Relaxed structures from a DFT study of Se on O's site in NbO2 (I41/a)

They can include metastable forms and reference structures, such as a clean host or a free molecule. Learned potentials proposed many of the starting structures, and made any amorphous part.

A periodic cell (Nb32O63Se, charge +2), relaxed in r2SCAN with forces of up to 0.25 eV/Å left:
96
Lattice="-6.8629 -6.8629 -2.9952 -6.8629 6.8629 -2.9952 0 0 -11.981" pbc="T T T"
Se -11.932 0.233 -16.497
O -7.033 -5.009 -15.009
O -10.652 -1.916 -15.016
O -7.06 1.728 -14.953
O -10.144 1.799 -14.944
O -6.716 4.936 -14.899
Nb -8.725 -1.714 -14.845
Nb -5.118 -1.854 -13.677
Nb -5.139 4.702 -13.687
O -5.153 0.219 -13.575
Nb -8.602 1.871 -13.648
O -8.579 -0.16 -13.479
O -8.516 -3.241 -13.409
O -12.02 0.149 -13.387
O -5.169 2.811 -13.404
O -8.696 3.81 -13.439
O -5.184 -3.762 -13.187
Nb -8.466 -1.68 -12.161
Nb -1.795 -1.704 -12.165
O -7.233 -5.115 -11.964
Nb -5.33 1.356 -11.999
O -9.954 1.66 -12.028
O -7.224 1.684 -11.956
O -3.265 1.655 -11.987
O -6.516 4.99 -11.975
O -10.399 -1.713 -11.925
O -6.458 -1.592 -11.925
O -3.782 -1.638 -11.934
Nb -8.41 5.154 -11.878
Nb -11.872 1.699 -11.823
Nb -5.358 -5.163 -11.581
Nb -1.712 1.615 -10.663
O -5.174 2.99 -10.737
O -8.734 3.624 -10.586
O -8.51 -3.05 -10.502
O -8.531 -0.332 -10.49
O -1.699 -0.341 -10.467
O -12.019 0.143 -10.489
Nb -5.131 -1.685 -10.433
Nb -8.63 -5.002 -10.327
O -5.075 -3.616 -10.337
O -5.101 0.358 -10.341
Nb -8.622 1.617 -10.327
Nb -5.1 4.948 -10.327
O -7.027 -5.142 -9.146
O -6.48 -1.628 -8.96
O -7.048 1.786 -9.031
O -3.116 1.792 -9.022
Nb -5.025 2.044 -8.978
O -6.689 5.063 -8.991
O -10.615 -1.707 -8.949
Nb -8.709 -1.699 -8.875
O -3.807 -1.626 -8.929
O -10.138 1.694 -8.92
Nb -5.119 4.999 -7.694
O -1.767 -0.167 -7.586
Nb -8.593 1.89 -7.648
O -5.168 -3.615 -7.486
O -8.378 -3.228 -7.508
O -8.528 -0.163 -7.482
O -12.036 0.411 -7.487
O -5.149 0.431 -7.519
O -8.559 3.822 -7.498
Nb -12.076 -1.51 -7.365
Nb -5.141 -1.491 -7.388
O -5.104 3.068 -7.28
Nb -5.303 -5.181 -6.207
Nb -8.532 -1.694 -6.173
Nb -1.757 -1.699 -6.175
O -10.506 -1.925 -6.064
O -9.975 1.862 -6.058
O -7.218 -5.167 -5.956
O -3.763 -1.661 -5.996
O -6.53 -1.646 -5.996
O -7.26 1.705 -6.007
O -3.258 1.715 -5.973
O -6.47 5.147 -6.046
Nb -5.347 1.707 -5.763
Nb -8.424 5.178 -5.84
O -5.178 -3.741 -4.758
Nb -1.674 1.604 -4.658
O -8.584 -3.051 -4.562
O -8.604 3.617 -4.574
O -8.682 -0.339 -4.547
O -1.629 -0.325 -4.529
O -5.151 0.162 -4.475
O -5.19 3.248 -4.502
Nb -8.589 -4.982 -4.336
Nb -5.147 -1.841 -4.273
Nb -8.628 1.609 -4.315
Nb -4.988 1.679 -3.167
O -3.543 -1.646 -3.056
Nb -5.016 -4.651 -3.001
O -6.726 -1.733 -3.017
O -3.054 1.735 -3.032
O -1.664 -0.146 -1.523
